Computed values

Formula; Symmetry; System; Theory; Computed bandgap energy [eV]; measured
Sb2Se2Te; R-3m; -; HSE06+D3(BJ); 0.54; -
Ir5RhSi4; C2/m; -; HSE06; 0.00; -
SnCu2BeS4; I-4; -; evGW@r2SCAN; 1.72; -
chalcopyrite magnesium germanium arsenide; -; -; r2SCAN; 1.19; -
AlGa3PAs3; P3m1; +2% equibiaxial strain in (0001), other strain components zero; AM05; 0.62; -
PtNiCo2La2As4; C222; -; HSE06; 0.00; -
Nb4N5; I4/m; +0.8% biaxial strain in the (001) plane; LDA; 0.00; -
SnS3; P4/mmm; -; HSE06; 0.00; -
Al2GaSb3; I-4m2; -; sX-LDA; 1.21; -
YScB4; P6/mmm; -; HSE06; 0.00; -
Tl2HgSiSe4; I-42m; -; HSE06; 1.45; -
CsRbLi2Se2; P4mm; -; GW (G0W0 from HSE06); 4.17; -
GaSc2Y3N6; P4/mmm; -; HSE06; 1.19; -
LiZnBiF6; P3; -; HSE06; 6.36; -
Mg4SrBa; Imm2; constrained to the BaSrAl4 lattice; r2SCAN+D3(BJ)+SOC; 0.00; -
Sn3Si6C; Imm2; -; OFR2; 0.00; -
scheelite-type calcium molybdate; I41/a; biaxial ε∥ = +1%, (110) plane; DD-RSH-CAM; 6.47; unstrained CaMoO4 (tetragonal scheelite, I41/a): band gap = 3.79 eV (powder, UV-vis diffuse reflectance)
RhCu2; Immm; -; WC; 0.00; -
Zn2HgPbS4; R3m; -; HSE06; 1.47; -
Ag3PtTa2; R-3m; -; AM05; 0.00; -
BiLaO2I2; P4mm; -; HSE06+D3(BJ); 2.47; -
Al2Bi2BaO7; R32; biaxial ε∥ = -1.5%, (0001) plane; DD-PBE0; 5.65; -
hexagonal sodium antimonide; -; at p = 4 GPa; TPSSh; 1.45; Na3Sb (α, P63/mmc) at ambient pressure: band gap = 1.1 eV
Ti2Hf3SSe9; P3m1; -; rVV10; 0.00; -